Computed values

## scheelite-type CaMoO4 [I41/a], +2% uniaxial strain along [001], other dimensions held
DD-r2SCANH results
calculated direct band gap: 6.146 eV
measured: unstrained CaMoO4 (tetragonal scheelite, I41/a): band gap = 3.79 eV (powder, UV-vis diffuse reflectance)

## MgS<sub>3</sub>Se<sub>2</sub>Zn<sub>4</sub> [R3m]
optB88-vdW+U results
V/N: 21.6 Å3/atom

## BiSbO4 [I41/a]
r2SCAN+D3(BJ) results
hole effective mass (harmonic mean over directions): 1.438 m_e

## Ca2TlInBr5Cl [P1]
DD-RSH-CAM results
calculated band-gap energy: 5.34 eV